1. gallium oxide Ga2O3 (Pna2_1, no. 33), with the lattice vectors of Al2O3: HSE06 hybrid DFT theoretical smallest direct gap 5.453 eV [experimental value: unstrained Ga2O3 (ε (κ), Pna21): smallest direct gap 4.9 eV]
2. cubic BaMoO3, pressurized to 20 GPa: PET-MAD-S 1.6 (machine-learned potential) lowest optical phonon at the zone centre (negative if imaginary) 177.1 cm⁻¹
3. MnN2O6 (Pa-3, no. 205), [111] axis strained uniaxially by +2%: PET-OMat-S (machine-learned potential) volume 13.4 Å³/atom [experimental value: unstrained MnN2O6 (Pa-3): volume 11.85 Å³/atom (diffraction)]
4. Cu4Sn2SiGeO12 (R3, no. 146): MACE-MPA-0 (machine-learned potential) volume 10.5 Å³/atom
5. hafnium tantalum niobium nitride HfTaNb2N4 (P2/m, no. 10), pressurized to 5 GPa: DFT-LDA lattice constant a 5.334 Å, lattice constant b 3.093 Å, lattice constant c 5.336 Å, density 12.04 g/cm³, mean distance to the nearest neighbour 2.167 Å, shortest distance from N to its first shell of neighbours 2.153 Å
6. Sn2SiTe4Se2, two-dimensional (2D) nanosheet: r2SCAN meta-GGA density of states within about 0.2 eV of the Fermi level 0.213 states/eV per atom
7. mercury tin nitride HgSnN2 (R3m, no. 160), [11-20] axis strained uniaxially by +1.2%: DFT (PBEsol) theoretical band gap 0.00 eV
8. InGaNSb (P3m1, no. 156), with the lattice vectors of InAlNSb: revTPSS (remark: doubtful) mean Fermi velocity 4.169 10⁵ m/s